Computed values

With HSE06, we obtain for NaCuMnTeSe (P3m1) (2 + 2 superlattice) a heat of formation of -0.79 eV/atom.
Calculations on TaNbAl6 (P4/mmm) (1 + 1 superlattice) with r2SCAN yield an electronic density of states near the Fermi level (within about 0.4 eV) of 0.155 states/eV per atom.
Calculations on CaCoAuSiGe (P-4m2, No. 115) (4/4 superlattice) with r2SCAN (remark: doubtful) yield a volume of 17.7 Å3/atom.
Calculations on HfTiCr4 (Pmma, No. 51) (2/2 superlattice) with r²SCAN+rVV10 yield an electronic density of states near the Fermi level (within about 0.4 eV) of 0.618 states/eV per atom.
Calculations on La2Lu2SiGeO (P4/mmm, No. 123) (2/2 superlattice) with r2SCAN yield a calculated band-gap energy of 0.00 eV.
Calculations on Nb5RuSiGe (P-4m2, No. 115) (2/2 superlattice) with r²SCAN+D3(BJ)-ATM yield a volume of 15.9 Å3/atom.
Calculations on LaZrCo2Ge2 (P-3m1, No. 164) with LDA (VWN) yield an electronic density of states near the Fermi level (within about 0.4 eV) of 0.679 states/eV per atom.
With SevenNet-l3i5 (machine-learned potential), we obtain for ScHfRuCo (P4mm, No. 99) a shear modulus (VRH average) of 26.21 GPa, a Young's modulus (Voigt–Reuss–Hill average) of 74.42 GPa, an elastic modulus C11 of 237.3 GPa, an elastic modulus C12 of 129.3 GPa, an elastic modulus C13 of 114.6 GPa and an elastic modulus C33 of 208.2 GPa.
With r2SCAN, we obtain for Nb3TaTiMo2 (R3m) (1 + 1 superlattice) a heat of formation of -0.08 eV/atom.
With HSE06, we obtain for AgCu2 (Cmcm) (remark: doubtful: it includes the strain energy of another functional's geometry) a heat of formation of 0.09 eV/atom.
With r2SCAN, we obtain for hexagonal MgB2 a density of 2.665 g/cm^3, a ⟨dNN⟩ of 2.013 Å, a lattice parameter a of 3.071 Å, a c of 3.505 Å and a mean interatomic distance between magnesium and its 12 nearest neighbouring atoms of 2.493 Å. As measured, it has a density of 2.57 g/cm³ and a = 3.086, c = 3.522 Å (hexagonal).
Calculations on ZrTaCo (Fmmm, No. 69) with r2SCAN yield a lattice parameter a of 5.186 Å, a unit cell dimension b of 8.536 Å, a c of 8.969 Å, a density of 11.08 g/cm^3, a ⟨dNN⟩ of 2.631 Å and a mean interatomic distance between zirconium and its 15 nearest neighbouring atoms of 3.052 Å.
Calculations on Sc2C3N6 (C2/m, No. 12) with HSE06 yield a calculated band-gap energy of 2.92 eV.
With r2SCAN, we obtain for SrZnIn2Sn (I4mm) a heat of formation of -0.40 eV/atom.
Calculations on CoSi (C2/m) with r2SCAN yield a mean interatomic distance between silicon and its 6 nearest neighbouring atoms of 2.334 Å.
Calculations on a sheet of Pb2Bi2S5 with sX-LDA yield an IP of 6.65 eV.
Calculations on ZnGa2S4 (P-42m) with CAM-B3LYP yield a calculated band-gap energy of 5.88 eV.
With PBEsol, we obtain for WNi3 (P4/mmm, No. 123) a heat of formation of 0.04 eV/atom.
Calculations on Co2Zn2SnGe (Cm, No. 8) (2/2 superlattice) with r2SCAN yield an electronic density of states near the Fermi level (within about 0.4 eV) of 0.566 states/eV per atom.
With PBEsol, we obtain for YScTi4Co2 (Pm, No. 6) (1/1 superlattice) an electronic density of states near the Fermi level (within about 0.4 eV) of 1.248 states/eV per atom.
Calculations on NpGa2 (P6/mmm) with PBEsol yield a volume of 17.9 Å3/atom.
With revTPSS, we obtain for MgZnSbN3 (Cm, No. 8) (1/1 superlattice) an average electron effective mass of 0.11 m₀.
With PBEsol, we obtain for zinc-blende SiGe a volume of 21.2 Å3/atom.
With vdW-DF, we obtain for rock-salt MgO a volume of 10.0 Å3/atom. As measured, it has a volume of 9.34 Å³/atom (296 K, diffraction).
Calculations on Na2TiAlTe4 (P-3m1) (2 + 2 superlattice) with MACE-MPA-0 (machine-learned potential) yield a volume of 27.2 Å3/atom.
Calculations on Hg4SrBiAs (R-3m) (2 + 2 superlattice) with PET-OMAD-S (machine-learned potential) yield a volume of 26.5 Å3/atom.
With PBEsol, we obtain for Ba2CoGe (R3m, No. 160) a heat of formation of -0.24 eV/atom.
With PBEsol, we obtain for TaNbB3 (Amm2, No. 38) (1/1 superlattice) a volume of 9.9 Å3/atom.
With PBEsol, we obtain for PtGeSe (P213, No. 198) a harmonic average of the effective mass of holes over crystal directions of 0.262 m₀.
With rVV10, we obtain for an atomically thin sheet of CrSCl (180°-twisted bilayer, Cl-on-Cr stacking) a net magnetization of 1.00 Bohr magnetons per atom.
Calculations on Ti2Pb (Cmcm, No. 63) with TM (remark: doubtful: it includes the strain energy of another functional's geometry) yield a heat of formation of -0.11 eV/atom.
With PBEsol, we obtain for AlB2-type YB2 a volume of 11.8 Å3/atom. Experimentally, it has a volume of 11.98 Å³/atom (diffraction).